Simulation summary

According to PBE0, Fe substituting for Ga (site 1 of 3) in Ga3AlN4 (Cm) (1 in 12) has a computed width of the largest electronic gap close to E_F of 3.954 eV, a computed occupied-unoccupied gap of 3.954 eV, a total magnetization of the cell of 5 Bohr magnetons and a largest on-site spin moment of 3.741 Bohr magnetons. Experiment gives Ga3AlN4 (alloy, P63mc) a band gap of 3.95 eV (film, 106 nm, 300 K, spectroscopic ellipsometry).
According to PBEsol, Cd2MgO3(10-10) (P-3m1, No. 164) (8.4 Å thick film) has a WF of 5.00 eV.
At the PBE level, ordered TiGe0.5Si1.5 (P2, No. 3) shows an average DOS within approximately ±0.4 eV of the Fermi level of 0.363 states/eV per atom.
At the PBEsol level, cotunnite-type CaH2 (Pnma) shows a volume per atom of 11.4 Å³/atom. When it is measured, the volume is 11.98 Å³/atom (diffraction).
According to PBE+D3(BJ), ordered Ga0.5Al0.5As0.5Sb0.5(11-20) (P3m1, No. 156) (10.6 Å thick film) has a computed direct gap E_g,dir of 0.982 eV.
According to LDA, ordered Na0.75Li0.25S (P-6m2, No. 187) has a conduction-band effective mass of 0.39 m_e.
According to rev-vdW-DF2, ordered Mo0.5W0.5N(11-20) (P-6m2, No. 187) (8.5 Å thick film) has a WF of 4.69 eV.
At the PBE level, In2Zn (I4/mcm, No. 140) shows a lattice parameter along the a axis of 7.064 angstrom, a unit cell dimension c of 5.598 angstrom, a mass per unit volume of 7.015 g cm⁻³, a mean distance to the closest neighbouring atom of 2.941 angstrom and a shortest interatomic distance of 2.799 angstrom.
According to PBE, HfZrCN (P21/m) (remark: doubtful: it includes the strain energy of another functional's geometry) has a formation enthalpy of -1.50 eV/atom.
At the MACE-MPA-0 (machine-learned potential) level, a Bi-on-Se substitution (Bi_Se) (next to 3 Zr) in MoZrSe2Te2 (P3m1, No. 156) (1/8 substitution) (remark: doubtful: it includes the strain energy of another functional's geometry) shows a substitution energy of 2.12 eV.
According to RPBE, the (110) surface of ZrS (P4/nmm) (5.1 Å film) has a computed energy gap of 0.00 eV. When bulk ZrS (NaCl type, Fm-3m) is measured, the band gap is 0 eV (a metal, no gap).
At the PBEsol+D3 level, wurtzite InAs (P63mc) shows a computed energy gap of 0.00 eV. In the lab, InAs (wurtzite, P63mc) shows a band gap of 0.44 eV (nanostructure, 300 K, polarized photocurrent spectroscopy).